When tetragonal Cu2InGaTe4 (I-42m) is calculated with DFT-r2SCAN (remark: doubtful), the lattice thermal conductivity across the c axis at 300 K is 9.099 W/(m K).
When rhombohedral Sn3Si4Ge7 (R3m) is calculated with DFT-PBEsol (remark: doubtful), the lattice thermal conductivity across the c axis at 300 K is 22.28 W/(m K).
We ran DFT-r2SCAN on trigonal ZnHg2SeTe2 (P3m1) (remark: doubtful: two programs disagree under PBEsol) and found that its lattice thermal conductivity across the c axis at 300 K is 1.135 W/(m K).
We ran DFT-PBEsol on tetragonal ZnCd3Te4 (I-42m) (remark: doubtful) and found that its lattice thermal conductivity across the c axis at 300 K is 5.076 W/(m K).
We ran r2SCAN+D3(BJ) on t-Se (remark: doubtful) and found that its lattice thermal conductivity across the c axis at 300 K is 0.835 W/(m K). As measured, it has a thermal conductivity of 1.31 W/(m K) (gray, in the basal plane, 300 K).
We ran DFT-r2SCAN on CdHgSe2 (P3m1) (2 + 2 superlattice) and found that its lattice thermal conductivity across the c axis at 300 K is 1.105 W/(m K).
We ran DFT-PBEsol on GaAlN2 (R-3m) (+2.4% uniaxial strain along [11-20]) (remark: doubtful: two programs disagree under PBEsol) and found that its lattice thermal conductivity across the c axis at 300 K is 14.10 W/(m K).
When tetragonal Ga2Te5 (I4/m) is calculated with DFT-PBEsol (remark: doubtful: two programs disagree under PBEsol), the lattice thermal conductivity across the c axis at 300 K is 2.135 W/(m K).
We ran DFT-r2SCAN on ZnCd2Hg3Te6 (P3m1) (remark: doubtful) and found that its lattice thermal conductivity across the c axis at 300 K is 1.233 W/(m K).
We ran DFT-r2SCAN on tetragonal AgAl3As2Te2 (P-4m2) (remark: doubtful: two programs disagree under PBEsol) and found that its lattice thermal conductivity across the c axis at 300 K is 4.183 W/(m K).
When tetragonal CaZrV2O8 (I-4m2) is calculated with DFT-r2SCAN (remark: doubtful), the lattice thermal conductivity across the c axis at 300 K is 5.294 W/(m K).
We ran DFT-PBEsol on tetragonal LiPbP (P4/nmm) (remark: doubtful) and found that its lattice thermal conductivity across the c axis at 300 K is 1.526 W/(m K).
We ran DFT-r2SCAN on KPbSb (P63mc) (remark: doubtful) and found that its lattice thermal conductivity across the c axis at 300 K is 1.600 W/(m K).
We ran DFT-r2SCAN on trigonal Al2WO6 (P-31m) (P = 10 GPa) (remark: doubtful) and found that its lattice thermal conductivity across the c axis at 300 K is 32.31 W/(m K) and its mean lattice thermal conductivity at 300 K with a single isotope of each element is 34.72 W/(m K).
We ran DFT-r2SCAN on tetragonal HgCd3Te4 (I-42m) (remark: doubtful) and found that its lattice thermal conductivity across the c axis at 300 K is 1.722 W/(m K).
When rhombohedral perovskite LaAlO3 (-1.2% axial strain in the [1-100] direction) is calculated with PET-OMat-S (machine-learned potential) (remark: doubtful: the cells may differ in a second way, such as a distortion that only some of them made, so their differences needn't come from the stated change), the lattice thermal conductivity across the c axis at 300 K is 7.577 W/(m K) and the lattice thermal conductivity along the c axis at 300 K is 7.670 W/(m K). In the lab, unstrained LaAlO3 (R-3c) shows a thermal conductivity of 0.32 W/(cm K) (single crystal, substrate at superconducting YBCO bolometer operating temperature) and a thermal conductivity of 11.5 W/(m K) (295 K, dc heated bar).